tetragonal scheelite BiVO4 (space group I41/a) was studied in TM, where its formation energy per atom equals -2.05 eV/atom. Within PET-OMAD-S (machine-learned potential), Pb₄Cd₂Se₃S₃ (space group Pmmn) (superlattice with a 2 + 2 repeat) is found to have a formation energy per atom of -0.51 eV/atom. NbPtSe₃Te (space group P3m1) was studied in optB88-vdW (remark: doubtful: it includes the strain energy of another functional's geometry), where its formation energy per atom equals -0.46 eV/atom. Within r²SCAN, IrGe (space group Pnma) is found to have a formation energy per atom of -0.33 eV/atom. When it is measured, the formation enthalpy is -66.2 kJ/mol (by direct synthesis calorimetry). Ga₆N₃P₂As (space group Pm) was studied in WC (remark: doubtful: it includes the strain energy of another functional's geometry), where its formation energy per atom equals -0.34 eV/atom. L12 SnNi₃ (space group Pm-3m) was studied in RPA@PBEsol (remark: doubtful: it includes the strain energy of another functional's geometry), where its formation energy per atom equals -0.19 eV/atom. Measurements on SnNi3 (P63/mmc) find a formation enthalpy of -93.8 kJ/mol. Within PET-MAD-S 1.6 (machine-learned potential), Ti₂Cu₃Ag₃ (space group Pmm2) (superlattice with a 1 + 1 repeat) is found to have a formation energy per atom of 0.08 eV/atom. Within GGA-PBEsol, MnB2 (space group P6/mmm) (remark: not the ground state) is found to have a formation energy per atom of -0.33 eV/atom. When it is measured, the formation enthalpy is -94.1 kJ/mol (hexagonal, 298.15 K). Within PET-OMat-S (machine-learned potential), SrNiCuSi (space group P6₃mc) is found to have a formation energy per atom of -0.39 eV/atom. Within GGA-PBEsol, Co2Ir2Rh (space group P4/m) (1 + 1 superlattice) is found to have a formation energy per atom of 0.05 eV/atom. Within r²SCAN+rVV10, SnBiSe3 (space group P21/m) is found to have a formation energy per atom of -0.39 eV/atom. Within LDA, alpha-copper indium diselenide (remark: doubtful: it includes the strain energy of another functional's geometry) is found to have a formation energy per atom of -0.40 eV/atom. Measurements on it find a formation enthalpy of -200 kJ/mol, or -0.52 eV/atom.